Simulation summary

Crystal	Space group	System	experiment	Method	Remark	Result
orthorhombic Y2Ni2In	No. 71	-	-	r2SCAN+rVV10	-	volume per atom 19.7 A^3/atom
tetragonal Pt3Ni2Au	No. 123	-	-	HISS	-	total magnetic moment per atom 0.57 μB/atom
orthorhombic Pb3CdSn2Te6	No. 38	-	-	DFT (PBEsol)	-	E_f -0.31 eV per atom
trigonal Sr3NbSn2O9	No. 164	-	-	r2SCAN-L	-	average DOS within approximately ±0.4 eV of the Fermi level 0.450 states/eV per atom
B2PSb	Pmc21	-	-	SCAN	-	computed bandgap energy 0.48 eV
In2MnMgF6	Fm-3m	-	-	OFR2	-	maximum site-projected spin moment 4.577 μB
Mg2SeTe	P4/mmm	+1.12% shear strain between [100] and [001]	-	DFT (PBEsol)	without LO-TO splitting	top zone-centre optical mode 247 cm⁻¹
tetragonal BeCdSi2As4	No. 82	uniaxial strain ∥ [001]: -2.25%	-	TPSSh	-	computed minimum vertical band gap 1.774 eV; E(ε) − E(0) 2.670 meV atom⁻¹; σ (uniaxial, tension positive) -1.693 GPa
monoclinic Cd4Hg2S3TeSe2	No. 8	-3.6% biaxial strain in (001), no Poisson relaxation	-	SevenNet-0 (machine-learned potential)	-	E(ε) − E(0) 24.77 meV atom⁻¹; half-trace of the in-plane stress tensor (compression negative) -4.035 GPa
Rb3I2Cl	Cmcm	-	-	r2SCAN+rVV10	-	direction-averaged hole mass m_h (harmonic mean) 1.355 m_e; ΔE_mix vs. P63/mmc RbI and P63/mmc RbCl 20.40 meV atom⁻¹
tetragonal CuNb2Sb3	No. 115	uniaxial strain ∥ [001]: +1.5%	-	r2SCAN meta-GGA	-	average transverse strain -0.416 %
tetragonal Zr2TiPt	No. 123	-	-	PET-OMAD-S (machine-learned potential)	-	volume per atom 18.6 A^3/atom
trigonal bismuth oxysulfide	No. 164	-	-	DFT (PBEsol)	without LO-TO splitting	top zone-centre optical mode 376 cm⁻¹
orthorhombic MgGePAs	No. 24	-	-	HSEsol	-	computed bandgap energy 1.88 eV
tetragonal LaEr2Al	No. 123	-	-	MACE-MPA-0 (machine-learned potential)	-	bulk modulus B 50 GPa
tetragonal BaAu2Ga2	No. 139	uniaxial strain ∥ [001]: +2.25%	-	vdW-DF-C09	-	computed bandgap energy 0.00 eV
tetragonal InB4P4Sb	No. 82	-	-	DFT (PBEsol)	-	electron effective mass 0.36 m_e
Rb3AuI4	Cmmm	-	-	DFT-LDA	doubtful: it includes the strain energy of another functional's geometry	E_f -1.25 eV per atom
rhombohedral In4AlPAs4	No. 160	-3% [11-20] uniaxial strain, lateral dimensions fixed	-	HSE06 hybrid DFT	-	computed minimum vertical band gap 0.946 eV; E(ε) − E(0) 8.999 meV atom⁻¹; σ (uniaxial, tension positive) -3.668 GPa
AgCuHgGeSe4	I-4	+0.5% biaxial strain in the (100) plane	-	PET-MAD-S 1.6+D3(BJ) (machine-learned potential)	-	E(ε) − E(0) 0.159 meV atom⁻¹; half-trace of the in-plane stress tensor (compression negative) 0.221 GPa
LaLuAg2Cu2Zn6	Imm2	+1.6% biaxial strain in the (010) plane	-	DFT (PBEsol)	-	average DOS within approximately ±0.4 eV of the Fermi level 0.484 states/eV per atom; E(ε) − E(0) 4.093 meV atom⁻¹; half-trace of the in-plane stress tensor (compression negative) 2.249 GPa
trigonal barium zincate	No. 152	-	-	DD-r2SCANH	-	computed minimum vertical band gap 5.029 eV
ottemannite (tin sesquisulfide)	No. 62	uniaxial strain ∥ [010]: +1%	-	r2SCAN meta-GGA	-	E(ε) − E(0) 0.571 meV atom⁻¹; σ (uniaxial, tension positive) 0.732 GPa
CdZn2O3	P31m	on the lattice of MgZn2O3	-	HSE06 hybrid DFT	-	computed bandgap energy 1.87 eV
alpha-lithium oxide	-	under +6.75% shear between [001] and [110]	-	DFT-LDA	-	computed minimum vertical band gap 5.679 eV
rhombohedral Cd4HgS5	No. 160	-	-	DFT (PBEsol)	-	c13 43.93 GPa; c33 95.32 GPa; c44 14.91 GPa; Hill-averaged Poisson ratio 0.371; longitudinal sound velocity v_l (polycrystalline) 3.943 km/s; transverse elastic wave velocity in the polycrystal 1.784 km/s
Ti2PdN	R3m	-	-	r2SCAN meta-GGA	-	basal-plane ρ_e-ph at 300 K 42.69 μΩ-cm; phonon-limited resistivity along the c axis at 300 K 178.5 μΩ-cm; electron-phonon interaction constant lambda 0.668; electron mean free path λ (300 K) 2.910 nm
Mg2V2O7	C2/m	-	-	revM11	-	computed bandgap energy 9.62 eV
orthorhombic MgZn3SSe3	No. 25	-	-	PET-MAD-S 1.6 (machine-learned potential)	-	E_f -1.04 eV per atom
wurtzite cadmium telluride	-	uniaxial strain ∥ [0001]: +0.5%	unstrained CdTe (F-43m): highest zone-centre phonon 141 cm⁻¹ (Raman scattering)	HSE06 hybrid DFT	without LO-TO splitting	top zone-centre optical mode 140 cm⁻¹
trigonal Ti3VGa2N2	No. 156	-	-	DFT (PBEsol)	-	c33 315.3 GPa; c44 134.9 GPa; Hill-averaged Poisson ratio 0.223; longitudinal sound velocity v_l (polycrystalline) 7.471 km/s; transverse elastic wave velocity in the polycrystal 4.461 km/s; elastic Debye temperature θ_D 636.5 K
tetragonal ScTiPd2	No. 123	-	-	DFT (PBEsol)	-	E_f -0.67 eV per atom